Calculated properties

r2SCAN meta-GGA run on MgZn12 (I4/mmm, No. 139) finished: volume = 15.0 Å³/atom
r2SCAN+rVV10 run on C6H24I2N4O2 (P2_1/c, No. 14) finished: volume = 9.4 Å³/atom
r2SCAN meta-GGA run on titania (TiO2) (Pnma, No. 62) finished: volume = 10.8 Å³/atom [experiment: TiO2 (P42/mnm): volume = 10.41 Å³/atom (diffraction)]
r2SCAN meta-GGA run on UNpZr2N4 (P2/m, No. 10) finished: volume = 13.4 Å³/atom
r2SCAN+U run on AgCrNpO6 (P-31c, No. 163) finished: volume = 12.4 Å³/atom
r2SCAN meta-GGA run on KNa2NpF6 (R3) finished: volume = 16.1 Å³/atom
r2SCAN meta-GGA run on NaRaRhF6 (P312) finished: volume = 17.4 Å³/atom
r2SCAN meta-GGA run on CaBiCuS3 (P2_1/m, No. 11) finished: volume = 22.3 Å³/atom
r2SCAN meta-GGA run on Zr4In2N (I41/amd) finished: volume = 19.6 Å³/atom
r2SCAN meta-GGA run on Ba2AuGe (P21/m) finished: volume = 33.8 Å³/atom
r2SCAN meta-GGA run on SrZnIn (P-6m2, No. 187) finished: volume = 27.4 Å³/atom
r2SCAN meta-GGA run on Sc2Rh3Si5 (Ibam, No. 72) finished: volume = 15.4 Å³/atom